Calculated properties

Mn4Co8SnPb3 (Pm-3m), -0.8% uniaxial strain along [001]
functional: MACE-MPA-0 (machine-learned potential)
volume: 14 Å³/atom

ordered In₀.₅Ga₀.₅Bi (Fdd2)
functional: DFT (PBEsol)
lattice constant a: 9.211 Å
lattice constant b: 9.233 Å
lattice constant c: 12.98 Å
density: 7.253 g/cm³
mean distance to the nearest neighbour: 2.782 Å

HgB₂C₈N₈ (P-3m1), at 0.5 GPa
functional: HLE16
remark: doubtful
hole mass (harmonic mean over directions): 3.696 m_e

VO (R-3m), started as C2/m
functional: DFT (PBEsol)
volume: 9 Å³/atom
expt.: VO (Fm-3m): volume = 8.57 Å³/atom (diffraction)

Ta₄CoCu₃Al₄ (Amm2), at 5 GPa
functional: DFT (PBEsol)
volume: 14 Å³/atom

Ga4TeSeS2, sheet
functional: MS2
hole mass (harmonic mean over directions): 0.223 m_e

1T-NbSe₂
functional: PBEsol+DMFT
largest lasting moment of a d shell in the paramagnet: 0.155 μB
largest instantaneous moment of a d shell: 1.708 μB
mass enhancement of the quasiparticles: 1.120

cubic Mn₃B₇O₁₃Br boracite, up-up-down spin configuration
functional: DFT (PBEsol)
largest spin moment on one atom: 4.061 μB
energy relative to the parallel start: -2.133 meV per Mn atom

Sc₃SnO₂ (P6₃/mmc)
functional: DFT (PBEsol)
elastic constant C33: 222.2 GPa
elastic constant C44: 87.78 GPa
Poisson's ratio (Hill average): 0.245
longitudinal speed of sound in a polycrystal: 6.597 km/s
transverse speed of sound in a polycrystal: 3.834 km/s
elastic Debye temperature: 521.3 K

Bi₂SbSe₄ (Imma), keeping the Bi₂SbTe₄ lattice
functional: optB86b-vdW
density of states within about 0.4 eV of the Fermi level: 0.434 states/eV per atom

HfRh₄In₂Si (P4/mmm), biaxially strained by +2% in the (001) plane, cell otherwise fixed
functional: HSE06 hybrid DFT
density of states within about 0.2 eV of the Fermi level: 0.396 states/eV per atom
energy relative to the unstrained cell: 15.89 meV/atom
mean in-plane stress, positive in tension: 7.742 GPa

C12H12S4 (P21/c), at 0.5 GPa
functional: rVV10
lowest optical phonon at the zone centre (negative if imaginary): 19.09 cm⁻¹

Li₂BeSiTe₄ (P1), biaxially strained by +1.5% in the (001) plane
functional: sX-LDA
theoretical smallest direct gap: 0.966 eV

FeTi₂Si₂ (P4/mbm), biaxially strained by +1% in the (100) plane
functional: PBEsol+DMFT
largest lasting moment of a d shell in the paramagnet: 0.699 μB
largest instantaneous moment of a d shell: 1.813 μB
mass enhancement of the quasiparticles: 1.834

Ir4CuPt3 (Fmm2)
functional: DFT (PBEsol)
volume: 14 Å³/atom

S (P3₂21), at 1.5 GPa
functional: PBEsol+D3(BJ)
theoretical smallest direct gap: 2.063 eV

ordered Sc₀.₈Ga₀.₂N (I-4m2), keeping the In₄GaN₅ lattice
functional: r2SCAN meta-GGA
elastic constant C33: 174.3 GPa
elastic constant C44: 70.42 GPa
Poisson's ratio (Hill average): 0.307
longitudinal speed of sound in a polycrystal: 7.322 km/s
transverse speed of sound in a polycrystal: 3.861 km/s
elastic Debye temperature: 524.2 K

BaFeN₃ (Pmc2₁)
functional: r2SCAN meta-GGA
theoretical band gap: 0.0 eV

Fe₅CoSi₂ (P-4m2)
functional: PBEsol+DMFT
theoretical band gap: 0.0 eV

TiMo₄ (C2/m)
functional: DFT (PBEsol)
volume: 15 Å³/atom

YZnSn (P6₃/mmc)
functional: r²SCAN+D3(BJ)
theoretical band gap: 0.0 eV

ZrNb2N (P4/nmm)
functional: r2SCAN meta-GGA
volume: 15 Å³/atom

Nb₄Ta₃Mo₂ (P-3m1)
functional: PET-OMat-S (machine-learned potential)
volume: 18 Å³/atom

W2Co3Cu (R-3m)
functional: HSE12
bulk modulus: 236 GPa

Ni₄Cu₃In₃ (P2/m)
functional: r2SCAN meta-GGA
bulk modulus: 124 GPa

ZrMn₆AlIn₃Sn₂ (P-6m2), in the ferromagnetic phase
functional: DFT (PBEsol)
net moment: 0.9 μB/atom

FeSn₄ (P4/mcc)
functional: DFT (PBEsol)
lattice constant a: 6.112 Å
lattice constant c: 5.882 Å
density: 8.020 g/cm³
mean distance to the nearest neighbour: 2.669 Å

Na2GaH5 (P4/mmm), on the lattice of Na2AlH5
functional: N12
hole mass (harmonic mean over directions): 0.781 m_e

Ti₂AuAg (Pmm2)
functional: DFT-LDA
remark: doubtful: it includes the strain energy of another functional's geometry
energy of formation: -0.2 eV/atom

Bi₂SeTe₂ (R3m)
functional: rev-vdW-DF2
volume: 33 Å³/atom

FrAg₂CuTe₂ (C2/m)
functional: HSE06 hybrid DFT
mean distance from the Te site to its 3 nearest neighbours: 2.604 Å

ordered HfIrCoIn₀.₅Ga₀.₅ (P-4m2), biaxially strained by +2% in the (001) plane, cell otherwise fixed
functional: OFR2
density of states within about 0.2 eV of the Fermi level: 0.644 states/eV per atom